Simulation summary

compound	symmetry	system	method	remark	result	experiment
Ni3Mo	Pmmn	-	SCAN	-	electronic density of states near the Fermi level (within about 0.4 eV) 0.722 states/eV per atom	-
YTiC4	Pmmm	-	DFT (PBE)	-	electronic density of states near the Fermi level (within about 0.4 eV) 0.261 states/eV per atom	-
PtPdTe2Se2	P2	2 + 2 superlattice	DFT (PBEsol)	-	electronic density of states near the Fermi level (within about 0.4 eV) 0.398 states/eV per atom	-
VTiMoNbSi4	Pmm2	m/n superlattice, m = 2, n = 2	DFT (PBE)	-	electronic density of states near the Fermi level (within about 0.4 eV) 0.584 states/eV per atom	-
C38-type AlMnGe	-	-	rSCAN	-	electronic density of states near the Fermi level (within about 0.4 eV) 0.355 states/eV per atom; spin polarization P close to the Fermi level 22.72 %; largest atomic spin magnetic moment 2.281 μ_B	ordered moment 1.7 μB (Cu2Sb type, for Mn, M(I) site)
Mg2Cu2SnSb	Pmn21	2 + 2 superlattice	DFT (PBEsol)	-	electronic density of states near the Fermi level (within about 0.4 eV) 0.261 states/eV per atom	-
RuNiGeSi	P1	m/n superlattice, m = 4, n = 4	DFT (PBE)	doubtful: the average over energy may be far from the value at the Fermi level itself, and can even change the other way	electronic density of states near the Fermi level (within about 0.4 eV) 0.360 states/eV per atom	-
VGeO4	Cmmm	m/n superlattice, m = 1, n = 1	revPBE	doubtful	electronic density of states near the Fermi level (within about 0.4 eV) 0.379 states/eV per atom; spin polarization P close to the Fermi level 89.42 %	-
BaSrPt2Al2	Pmm2	2 + 2 superlattice	DFT (PBE)	-	electronic density of states near the Fermi level (within about 0.4 eV) 0.638 states/eV per atom	-
fcc Ir	-	-	AM05	-	electronic density of states near the Fermi level (within about 0.4 eV) 0.987 states/eV per atom	-
HfTiZr2N4	Pmm2	2 + 2 superlattice	DFT (PBE)	-	electronic density of states near the Fermi level (within about 0.4 eV) 0.295 states/eV per atom	-
AgNi2Sn	Pmm2	-	DFT (PBEsol)	-	electronic density of states near the Fermi level (within about 0.4 eV) 0.650 states/eV per atom	-
ordered Ta0.5Nb1.5CN	Pmm2	m/n superlattice, m = 1, n = 1	DFT (PBE)	-	electronic density of states near the Fermi level (within about 0.4 eV) 0.423 states/eV per atom	-
FeB	Pnma	-	AM05	-	electronic density of states near the Fermi level (within about 0.4 eV) 0.797 states/eV per atom; spin polarization P close to the Fermi level -65.47 %; largest atomic spin magnetic moment 1.171 μ_B	ordered moment 1.1 μB (for Fe, 4 K, magnetisation)
WHfN2	P-3m1	-	DFT (PBE)	-	electronic density of states near the Fermi level (within about 0.4 eV) 0.280 states/eV per atom	-
YbTlSSe	R3m	-	r2SCAN meta-GGA	-	electronic density of states near the Fermi level (within about 0.4 eV) 1.279 states/eV per atom	-